- Ga1 Ni3 Sn2 (P6/mmm, #191): r2SCAN meta-GGA ΔH_f -0.2 eV per atom
- Ca4 Ir1 O6 (R-3c, #167): r2SCAN meta-GGA ΔH_f -2.6 eV per atom
- BaHf(BO3)2 (R-3): HSE06 hybrid DFT ΔH_f -3.1 eV per atom
- TbAl2Si2 (P-3m1): r2SCAN meta-GGA ΔH_f -0.4 eV per atom
- SeO2 (Pbcm): r2SCAN+rVV10 ΔH_f -0.7 eV per atom [observed: SeO2 (tetragonal, P42/mbc): formation enthalpy = -225.4 kJ/mol (298.15 K)]
- Sr5O4Te (Cmmm): r2SCAN meta-GGA ΔH_f -2.7 eV per atom
- MgTi3O6 (R-3): r2SCAN+U ΔH_f -3.1 eV per atom
- Ir1 K1 O4 (I41/a, #88): r2SCAN meta-GGA ΔH_f -0.9 eV per atom
- InGaAl2Te6 (P1): HSE06 hybrid DFT ΔH_f -0.5 eV per atom
- Ag1 In2 Li1 S4 (I-4, #82): r2SCAN meta-GGA ΔH_f -0.9 eV per atom
- Ba3O(O2)2 (I4/mmm): r2SCAN meta-GGA ΔH_f -2.2 eV per atom
- Sc5Os2O12 (C2/m): r2SCAN meta-GGA ΔH_f -2.9 eV per atom
- O25 P6 Si5 (R-3, #148): r2SCAN+rVV10 ΔH_f -2.6 eV per atom
- Ce1 Co1 Si1 (Pnma, #62): r2SCAN meta-GGA ΔH_f -0.6 eV per atom
- Nb6 O16 Sr1 (Amm2, #38): r2SCAN+rVV10 ΔH_f -3.0 eV per atom
- Cs2HfTa3O9F3 (P213): r2SCAN meta-GGA ΔH_f -3.3 eV per atom
- Al1 Be2 Rh1 (Fm-3m, #225): r2SCAN meta-GGA ΔH_f -0.4 eV per atom
- Ca1 Mg1 Pb1 Te3 (C2/m, #12): r2SCAN meta-GGA ΔH_f -1.1 eV per atom
- PtHf7V8W4O48 (P1): r2SCAN meta-GGA ΔH_f -2.8 eV per atom
- O8 V2 Zn3 (P4332, #212): r2SCAN+U ΔH_f -2.1 eV per atom
- C1 V1 W1 (Pna21, #33): r2SCAN meta-GGA ΔH_f -0.3 eV per atom
- orthorhombic PdSe2 (Pbca, #61): r2SCAN+rVV10 ΔH_f -0.3 eV per atom
- Mg4P2IBr (I-4): r2SCAN+rVV10 ΔH_f -0.9 eV per atom
- Ge1 Rh1 (P21/c, #14): r2SCAN meta-GGA ΔH_f -0.5 eV per atom [observed: Ge1 Rh1 (Pnma): formation enthalpy = -113.8 kJ/mol (direct synthesis calorimetry)]
- Ca1 Lu1 O4 Y1 (Pnma, #62): r2SCAN meta-GGA ΔH_f -3.6 eV per atom
- N2 Ta2 Ti1 (R-3m, #166): r2SCAN meta-GGA ΔH_f -1.3 eV per atom
- Au3 Cu2 K1 (P6/mmm, #191): r2SCAN+rVV10 ΔH_f -0.1 eV per atom
- PdHf2Te4 (P3m1): r2SCAN+rVV10 ΔH_f -0.8 eV per atom
- Ba4 Fe4 O32 P1 S7 (P1, #1): r2SCAN+U ΔH_f -2.1 eV per atom
- MgCu2-type ZrFe2: DFT (PBEsol) ΔH_f -0.3 eV per atom [observed: formation enthalpy = -75 kJ/mol (298.15 K, value recommended from a review of earlier thermodynamic measurements)]
- Bi1 K1 O3 (R-3, #148): r2SCAN+rVV10 ΔH_f -1.3 eV per atom
- Nb1 S2 Sb1 (R-3m, #166): r2SCAN+rVV10 ΔH_f -0.9 eV per atom